NbNi intermetallic (#123) | HSE12s | calculated band gap: 0.00 eV
IrP2 (P21/c) | GGA-PBEsol | E$_f$: -0.80 eV per atom
KNa4I5 (I4/mmm) | r²SCAN | orientationally averaged effective hole mass (harmonic average): 1.065 m₀
Cu$_2$Al$_3$ intermetallic (#164) | HISS | D(E) averaged from about 0.4 eV below to about 0.4 eV above E$_F$: 0.196 states/eV per atom
SrHfIr2Al(100) (I-4m2), 12.7 Å slab | GGA-PBEsol | D(E) averaged from about 0.2 eV below to about 0.2 eV above E$_F$: 0.539 states/eV per atom
MgZr$_{12}$Al$_3$ intermetallic (#123), $\mathrm{Ni_{Al}}$ center (site 2 of 2), 1/6 substitution | vdW-DF2 | D(E) averaged from about 0.4 eV below to about 0.4 eV above E$_F$: 1.014 states/eV per atom
calcium manganese bromide (Ca$_2$MnBr$_6$) (#12), two-dimensional crystal, N = 2 layers | optPBE-vdW | largest atomic spin magnetic moment: 4.419 μ_B
Ga5NP3As (R3m), (11-20) surface, 7.5 Å film | r²SCAN | surface energy σ: 0.59 J m-2
calcium silver sulfide (CaAg$_2$S$_2$) (#164), (11$\bar{2}$0)-oriented surface, slab thickness = 10.3 Å | LDA | ionisation energy: 4.91 eV
PtNi2Cu4 (R3m) | PET-OMat-S (machine-learned potential) | E$_f$: 0.00 eV per atom
Ti$_6$GeSi$_2$ (#189) | HSE | D(E) averaged from about 0.2 eV below to about 0.2 eV above E$_F$: 0.440 states/eV per atom
Pd$_2$In$_3$ intermetallic (#164), $\mathrm{Co_{Pd}}$ center, 1/12 substitution | SG4 | D(E) averaged from about 0.4 eV below to about 0.4 eV above E$_F$: 0.327 states/eV per atom
BaSrCdAs2 (Cmc21), (010) surface, 8.7 Å film | PBEsol+D3(BJ) (remark: doubtful: it includes the strain energy of another functional's geometry) | surface energy σ: 0.95 J m-2
PtSeTe (C2/m) | r²SCAN-L | D(E) averaged from about 0.4 eV below to about 0.4 eV above E$_F$: 0.330 states/eV per atom
GdFeO3-type lanthanum titanium trioxide, $\mathrm{Se_{O}}$ center (4-fold site), 1/24 substitution | HSE | D(E) averaged from about 0.4 eV below to about 0.4 eV above E$_F$: 0.334 states/eV per atom
CaZnIn intermetallic (#189) | r²SCAN | a-axis lattice constant: 7.333 Å | c: 4.621 Å | ρ: 5.100 g/cm^3 | mean nearest-neighbour (NN) spacing: 2.975 Å | shortest nearest-neighbor distance: 2.876 Å
indium gold cobalt antimonide (In$_2$AuCoSb$_2$), (11$\bar{2}$0)-cut slab, slab thickness of about 9 Å, indexed in the ordered cell, In atoms nearest the surface replaced with Ag | GGA-PBEsol | mean nearest-neighbour (NN) spacing: 2.582 Å | vertical height h between the lowest and highest atoms: 6.952 Å | nearest-neighbor distance between a substituted site and the rest of the film: 2.659 Å
uranium scandium sulfide (UScS$_3$) (#63), $\mathrm{Mn_{Sc}}$ center, 1/6 substitution | GGA-PBEsol | a-axis lattice constant: 3.649 Å | lattice parameter b: 11.94 Å | c: 8.901 Å | ⟨d⟩ from the doped site to its 6 NNs: 2.489 Å | change in cell volume per atom: -1.149 %
Fe$_5$Pd intermetallic (#10) | EAM (force field) | bulk modulus: 176 GPa
LiO (lithium peroxide) (#187) | HSE12 | calculated band gap: 4.80 eV [experiment: LiO (P63/mmc): optical gap 3.0 eV (powder, 295 K, UV/Vis diffuse reflectance)]
manganese zirconium tungsten oxide (Mn$_2$ZrWO$_8$) (#65), (010)-oriented surface, slab thickness = 10.5 Å | HSE (remark: not the ground state) | conduction band minimum below the vacuum level: 5.28 eV
In3Ga2N5 (Imm2), neutral Ga vacancy, 30-atom cell | r²SCAN | total spin moment per cell: 3 μ_B
magnesium lead selenide (Mg$_3$Pb$_4$Se$_7$) (#12), neutral $\mathrm{v_{Mg}}$ center (site 1 of 2), 42-atom cell, μ$_i$ = μ$_i$(pure element) | HSE (remark: doubtful: it includes the strain energy of another functional's geometry) | formation energy E$_f$: 3.59 eV
CuSbSe (#198), $\mathrm{Mn_{Sb}}$ center, 1/8 substitution | PET-OMat-S (machine-learned potential) | substitution energy E$_{sub}$: 0.53 eV